Au5Cu3 in I4mm, No. 107 | EAM (force field) | bulk modulus 146 GPa
CsMgIrCl6 in P312, No. 149 | DFT (PBEsol) | bulk modulus 20 GPa
Pd7Al in Fm-3m, No. 225 | PET-MAD-S 1.6 (machine-learned potential) | bulk modulus 170 GPa
Tl2TeO4 in I4/mmm, No. 139 | DFT (r2SCAN) | bulk modulus 48 GPa
HfMn2Hg3 in P4/mmm, No. 123 | MACE-MPA-0 (machine-learned potential) | bulk modulus 92 GPa
KTlZn2P2 in P-3m1, No. 164 | DFT (PBEsol) | bulk modulus 45 GPa
AuPbSb in F-43m, No. 216, cell parameters taken from AuSnSb | PET-OMat-S (machine-learned potential) | bulk modulus 82 GPa
ZrBi in P2_13, No. 198 | HSE12 | bulk modulus 104 GPa
ScRuSn5 in P4/mmm, No. 123 | DFT (r2SCAN) | bulk modulus 83 GPa
ReMoPAs3 in Cm | PET-OMat-S (machine-learned potential) | bulk modulus 138 GPa
MgPb3S2Se2 in R-3m | SevenNet-l3i5 (machine-learned potential) | bulk modulus 54 GPa
HgPbSe in P3m1 | DFT (PBEsol) | bulk modulus 24 GPa
TiCuSiP in P4/nmm, No. 129 | MACE-MPA-0 (machine-learned potential) | bulk modulus 120 GPa
Ni3Au2Ga2 in R-3m, No. 166 | DFT (PBEsol) | bulk modulus 163 GPa
Ti3Al in Pm-3n, No. 223 | PET-OMat-S (machine-learned potential) | bulk modulus 105 GPa [expt.: Ti3Al (P63/mmc): bulk modulus 113 GPa]
LaRuOsSi2 in I-4m2, No. 119 | PET-OMat-S (machine-learned potential) | bulk modulus 125 GPa